First-principles data

- Cs4O(CO3) (space group Cmc21): DFT-HSE06 calculated band gap 2.65 eV
- Pt2InSe3 (space group P-3m1): DFT-HSE06 calculated band gap 0.00 eV
- CsInBr3 (space group Fm-3m): DFT-r2SCAN calculated band gap 0.99 eV
- Ba(PF6)2 (space group P-421m, no. 113): DD-r²SCANH with spin-orbit coupling calculated band gap 15.00 eV
- Cs2SnGeBr6 (space group R3m, no. 160): DFT-HSE06 calculated band gap 1.04 eV [lab value: Cs2SnGeBr6 (alloy, Pm-3m): band gap = 1.9 eV (diffuse reflectance)]
- Ca3Ni2Rh7B6 (space group Cmmm), no spin: DFT-r2SCAN calculated band gap 0.00 eV
- RaBaSiS4 (space group Pnma, no. 62): r²SCAN+rVV10 calculated band gap 3.48 eV
- K4SnSb2F14 (space group P-1, no. 2): DFT-HSE06 calculated band gap 5.73 eV
- ordered Rb0.5Na2.5As (space group P-3m1, no. 164): DFT-HSE06 calculated band gap 0.72 eV
- Li3LuBi2 (space group I-42d): DFT-HSE06 calculated band gap 1.66 eV
- PbS3O6 (space group C2, no. 5): DFT-PBE calculated band gap 3.29 eV
- La2Mg (space group I4/mmm, no. 139): DFT-PBE calculated band gap 0.00 eV
- BaGaGe5 (space group I-4m2): DFT-r2SCAN calculated band gap 0.00 eV
- NaLi2BeAlS4 (space group C2/m): r²SCANh calculated band gap 4.30 eV
- CoAlO3 (space group R32, no. 155), spin polarization neglected: r²SCAN+U calculated band gap 2.87 eV
- ordered Ba0.5Ca0.5Cl2 (space group P2/c, no. 13): r²SCAN+rVV10 calculated band gap 6.03 eV